crystal & space group & functional & volume [Å³ per atom] & experiment \\
\hline
Cu2FeF6 & P21/c & HSE & 11.9 & - \\
Li3GaP2 & Cmce & r²SCAN & 16.4 & - \\
Ta3SiBi2 & Cm & r²SCAN & 23.5 & - \\
Cu3Ga2Sb3 & P3 & r²SCAN+rVV10 & 21.8 & - \\
MgZrSe3 & I41/amd & r²SCAN+rVV10 & 25.5 & - \\
BiP2O6F & P-1 & r²SCAN+rVV10 & 14.6 & - \\
LaTi4Pd2 & Cmmm & r²SCAN & 19.6 & - \\
RuV2O7 & Cmmm & r²SCAN+rVV10 & 14.4 & - \\
Co2NbSi & Fm-3m & r²SCAN & 12.6 & - \\
CsCl-type CsBr & Pm-3m & r²SCAN & 40.4 & - \\
Sc4ZrN2 & C2/m & r²SCAN & 16.8 & - \\
Nb5B3 & Amm2 & r²SCAN & 13.1 & - \\
La3NiInS7 & P63 & r²SCAN & 24.0 & volume = 23.34 Å³/atom (173 K, diffraction) \\
Cr4OF14 & C2/m & r²SCAN+U+rVV10 & 11.4 & - \\
Ca2OSe & Pnma & r²SCAN & 19.9 & - \\
BiNbO4 & C2/c & r²SCAN+rVV10 & 13.0 & BiNbO4 (P-1): volume = 13.55 Å³/atom (diffraction) \\